DFT results

In experiments on Ga0.5Al1.5O3 (alloy, R-3c), the band gap is 7.88 eV (film, XPS energy-loss onset). When ordered Ga0.5Al1.5O3 (space group Cm) is calculated with HSE06@PBE, the calculated smallest direct gap is 5.110 eV.

We ran B3LYP on Sc2GaAlS6 (space group R3) (-1% uniaxial strain along [0001]) and found that its calculated smallest direct gap is 3.245 eV.

When ordered AlAs0.75Sb0.25 (space group Amm2) (fixed Ga4As3Sb cell) is calculated with HSEsol, the calculated smallest direct gap is 1.399 eV.

When K2CuSbCl6 (space group Fm-3m) is calculated with rSCAN, the calculated smallest direct gap is 1.977 eV.

We ran GGA-PBE on Rb4PdPtC4 (space group C2/m) ([010]–[100] shear strain: +3%) and found that its calculated smallest direct gap is 1.261 eV.

Experiment gives Si3N4 (Fd-3m) a band gap of 4.8 eV (c (cubic)). We ran PBEsol+D3(BJ) on γ-Si3N4 (space group Fd-3m) and found that its calculated smallest direct gap is 3.320 eV.

We ran r²SCANh on YScGaN3 (space group P3m1) and found that its calculated smallest direct gap is 2.912 eV.

We ran B3LYP on Mg2SnGeO6 (space group R3) and found that its calculated smallest direct gap is 4.390 eV.

We ran GLLB-SC on Ga4TeSe3 (space group P3m1) (+0.75% uniaxial strain along [11-20]) and found that its calculated smallest direct gap is 0.701 eV.

When cubic cesium tin iodide (space group Pm-3m) is calculated with B3PW91, the calculated smallest direct gap is 1.135 eV.

We ran GGA-PBEsol on BaPbS2 (space group R-3m) (-3% uniaxial strain along [11-20]) and found that its calculated smallest direct gap is 1.718 eV.

In the lab, MgO (Fm-3m) shows a band gap of 7.8 eV (rock-salt, approximate). When magnesium oxide is calculated with GW (G₀W₀@PBE), the calculated smallest direct gap is 7.310 eV.